First-principles data

When Ni2B (I4/mcm) is measured, a = 4.99, c = 4.244 Å (CuAl2 type). GGA-PBE gives tetragonal dinickel boride [I4/mcm, No. 140] a unit-cell edge length a of 4.973 Å and a unit cell dimension c of 4.268 Å.
GGA-PBEsol predicts that the point defect Si_Sb (site 2 of 4) in orthorhombic In5AlSb6 [Pmm2, No. 25] (1 in every 12 substituted) has a unit-cell edge length a of 4.520 Å, a lattice constant b of 13.52 Å, a unit cell dimension c of 6.449 Å, an average distance from the dopant site to its 4 nearest neighbors of 2.541 Å and a relative change in volume per atom of -2.491 %.
GGA-PBE gives the point defect N_O in rhombohedral InCu3O2 [R-3m, No. 166] (1 in every 8 substituted) a unit-cell edge length a of 5.899 Å, a unit cell dimension c of 9.791 Å, an average distance from the dopant site to its 3 nearest neighbors of 1.837 Å and a relative change in volume per atom of -1.545 %.
GGA-PBEsol gives orthorhombic Ni3Sn [Pmmn, No. 59] a unit-cell edge length a of 4.206 Å, a lattice constant b of 5.256 Å and a unit cell dimension c of 4.493 Å.
r²SCAN predicts that the point defect Zr_Sr in CsCl-type SrCd (with 6.25% zirconium) has a unit-cell edge length a of 4.000 Å, an average distance from the dopant site to its 8 nearest neighbors of 3.111 Å and a relative change in volume per atom of -3.034 %.
GGA-PBEsol gives the point defect Cd_Cu in cubic CuSrH3 [Pm-3m, No. 221] (1 in every 8 substituted) a unit-cell edge length a of 3.756 Å, an average distance from the dopant site to its 6 nearest neighbors of 2.071 Å and a relative change in volume per atom of 4.118 %.
GGA-PBEsol predicts that the point defect Fe_Ir in rhombohedral Zr2IrAuSn2 [R3m, No. 160] (1 in every 4 substituted) has a unit-cell edge length a of 4.494 Å, a unit cell dimension c of 21.91 Å, an average distance from the dopant site to its 8 nearest neighbors of 2.645 Å and a relative change in volume per atom of -1.153 %.
Experiment gives MoN (P63mc) a = 5.725, c = 5.608 Å (hexagonal, N superlattice). GGA-PBE gives δ-molybdenum mononitride [P63mc, No. 186] a unit-cell edge length a of 5.750 Å and a unit cell dimension c of 5.658 Å.
GGA-PBEsol predicts that As substituting for Si (site 2 of 2) in R8 Si [R-3] (3.12% As) has a unit-cell edge length a of 9.413 Å, a unit cell dimension c of 5.606 Å, an average distance from the dopant site to its 4 nearest neighbors of 2.451 Å and a relative change in volume per atom of 0.630 %.
r²SCAN+D3(BJ) gives trigonal SnPt3S2Se6 [P3m1, No. 156] a unit-cell edge length a of 3.708 Å and a unit cell dimension c of 21.78 Å.
LDA gives the point defect In_Cd in monteponite (cadmium monoxide) (1 in every 16 substituted) a unit-cell edge length a of 4.649 Å, an average distance from the dopant site to its 6 nearest neighbors of 2.204 Å and a relative change in volume per atom of 0.552 %.
GGA-PBEsol predicts that the point defect Zn_In in Zr2InC MAX phase [P63/mmc, No. 194] (with 25% zinc) has a unit-cell edge length a of 3.319 Å, a unit cell dimension c of 14.76 Å, an average distance from the dopant site to its 12 nearest neighbors of 3.153 Å and a relative change in volume per atom of -1.849 %.
GGA-PBE predicts that monoclinic ordered AgAsS1.5Te1.5 [Cm, No. 8] has a unit-cell edge length a of 10.92 Å, a lattice constant b of 8.268 Å, a unit cell dimension c of 8.480 Å, a theoretical density of 4.569 g/cc, an average distance from each atom to its closest neighbor of 2.478 Å and a lattice parameter β (conventional cell) of 126.7 degrees.
Measurements on Ag3Sn (Pmmn) find a = 4.78, b = 5.968, c = 5.184 Å (diffraction, on the paper's own axes) and a density of 9.93 g/cm³ (Cu3Ti type (oP8)). GGA-PBEsol gives orthorhombic Ag3Sn a unit-cell edge length a of 4.768 Å, a lattice constant b of 5.920 Å, a unit cell dimension c of 5.146 Å, a theoretical density of 10.11 g/cc, an average distance from each atom to its closest neighbor of 2.921 Å and a smallest interatomic separation of 2.916 Å.
PBE+D3(BJ) gives trigonal PtPI [P3m1, No. 156] a unit-cell edge length a of 3.731 Å, a theoretical density of 9.267 g/cc, an average distance from each atom to its closest neighbor of 2.547 Å and a mean layer spacing of 5.247 Å.
GGA-PBEsol gives the point defect Cl_Br in a sheet of LiO4Br (1 in every 4 substituted) a unit-cell edge length a of 4.370 Å, a geometric thickness (center to center of the outermost atoms) of 1.908 Å, an average distance from the dopant site to its 4 nearest neighbors of 1.455 Å and a relative change in area per atom of -1.692 %.